Calculated properties

formula; symmetry; case; experiment; theory; remark; result
Ni2PdIn; P4/mmm, #123; -; -; OFR2; -; "average DOS within approximately ±0.2 eV of the Fermi level 0.844 states/eV per atom; spin polarization around the Fermi energy -58.94 %; maximum local spin moment 0.346 μB"
RbKLi2Se2; P4mm; -; -; GAM; -; "Hill shear modulus 12.67 GPa; Hill-averaged Young's modulus 31.52 GPa; elastic stiffness constant C11 40.35 GPa; elastic stiffness constant C12 11.81 GPa; elastic stiffness constant C13 13.23 GPa"
Mn2AlPd9; P-3m1, #164; -; -; DFT (PBEsol); -; formation energy from the elements -0.33 eV atom⁻¹
MgZn3S3Se; Amm2, #38; -1% biaxial strain in the (001) plane; -; HSE06 hybrid DFT; -; calculated minimum direct band gap 3.086 eV
CdZn4O5; R3m, #160; -; -; r2SCAN meta-GGA; -; lowest Γ-point phonon frequency excluding acoustic modes (imaginary reported as negative) 36.65 cm-1
NiAuSn2; P-3m1; -; -; DFT-LDA; -; lowest Γ-point phonon frequency excluding acoustic modes (imaginary reported as negative) 92.88 cm-1
CsVOBr3Cl; P1; -; -; DD-PBE0+SOC; -; calculated minimum direct band gap 2.893 eV
CaIn2PbBr6; R3; -1.5% uniaxial strain along [0001]; -; r2SCAN meta-GGA; -; calculated minimum direct band gap 3.347 eV
VInSbF6; P3, #143; +2% biaxial strain in the (0001) plane; -; HSE12s; -; maximum local spin moment 2.420 μB
Sn3STe2; Cm; -; -; BEEF-vdW; -; calculated bandgap 0.44 eV
NaMg2Cd2P3; R-3m; -; -; r2SCAN meta-GGA; -; mean atomic volume 22.1 Å³/atom
PtPd2Ga; P4/mmm, #123; -; -; DFT (PBEsol); -; formation energy from the elements -0.46 eV atom⁻¹
Mo2WRu3Ni6; C2/m; -3.6% biaxial strain in the (001) plane, other dimensions held; -; PET-OMat-S (machine-learned potential); -; lowest Γ-point phonon frequency excluding acoustic modes (imaginary reported as negative) 93.25 cm-1
TlSe-type InGaTe2; I4/mcm; at 2 GPa; -; WC; -; calculated bandgap 0.00 eV
Mg2SiO4; Fd-3m; +1.5% uniaxial strain along [111]; unstrained Mg2SiO4 (forsterite, Pnma): optical gap = 7.5 eV (single crystal, onset of absorption, possibly excitonic, band gap may be higher, optical transmission); GLLB-SC; -; calculated bandgap 8.65 eV
Cd3PbS3Te; P3m1; -; -; HISS; -; mean atomic volume 29.7 Å³/atom
Hf2ZrLiN; P4/mmm, #123; -; -; PET-OMat-S (machine-learned potential); -; "elastic stiffness constant C44 53.08 GPa; Poisson's ratio (Voigt–Reuss–Hill average) 0.285; aggregate compressional wave velocity V_P 4.873 km s⁻¹; polycrystalline shear wave velocity 2.670 km s⁻¹; θ_D from elastic constants 341.1 K"
B6O; R-3m; at 2 GPa; -; r2SCAN meta-GGA; without LO-TO splitting; highest phonon wavenumber at q = 0 (without LO–TO splitting) 1170 cm-1
La4Ga2Si5Ge; C2, #5; -; -; SevenNet-0 (machine-learned potential); -; bulk modulus B_0 73 GPa
Cu2InGaS4; I-4, #82; -1.5% uniaxial strain along [110]; -; DFT (PBEsol); -; mean atomic volume 19.4 Å³/atom
reidite (ZrSiO4); -; -; volume = 9.81 Å³/atom (diffraction); rigid-ion Morse (force field); -; mean atomic volume 9.9 Å³/atom
Ge5SSe3Te; R3m; -; -; vdW-DF-C09; -; conduction-band effective mass 0.29 m_e
hexagonal beta-CuCNS; -; -1% biaxial strain in the (10-10) plane; unstrained CuCNS (P63mc): band gap = 3.6 eV; r2SCAN+D3(BJ)-ATM; -; calculated bandgap 2.17 eV
WPtCd; P4/nmm; -; -; DFT (PBEsol); -; mean atomic volume 16.6 Å³/atom
Mo2TaSi3; Amm2, #38; -; -; rev-vdW-DF2; -; mean atomic volume 14.9 Å³/atom
Ti3C2N; P-3m1, #164; -; -; DFT (PBEsol); -; "ρλ perpendicular to the c-axis 10.93 10⁻¹⁶ Ω m²; ρ_0λ along c 16.80 10⁻¹⁶ Ω m²; Poisson's ratio (Voigt–Reuss–Hill average) 0.199; aggregate compressional wave velocity V_P 10.37 km s⁻¹; polycrystalline shear wave velocity 6.357 km s⁻¹; θ_D from elastic constants 979.8 K"
MgMn2O3; Immm, #71; -; -; r2SCAN meta-GGA; not the ground state; "density 4.820 g/cm3; mean NN distance 2.157 Å; lattice parameter along the a axis 3.088 Å; b lattice parameter 4.366 Å; lattice constant c 9.312 Å; average distance from the Mn site to its 4 nearest neighbors 2.187 Å"
RuZnGa2; P4/mmm; -; -; AM05; -; formation energy from the elements -0.10 eV atom⁻¹
Cd2Zn3S3Se2; R3m, #160; -; -; vdW-DF3-opt2; -; formation energy from the elements -0.69 eV atom⁻¹
BaCa3Zn4Ge4; C2/m, #12; -; -; HISS; -; calculated bandgap 0.00 eV
wurtzite ZnS; -; +3% shear strain between [0001] and [11-20]; -; WC; -; "E_strain 1.413 meV atom⁻¹; σ_shear 0.802 GPa"
Ba2RuAlO6; Fm-3m; +1.5% shear strain between [110] and [001]; -; r2SCAN meta-GGA; "not the ground state; without LO-TO splitting"; highest phonon wavenumber at q = 0 (without LO–TO splitting) 724 cm-1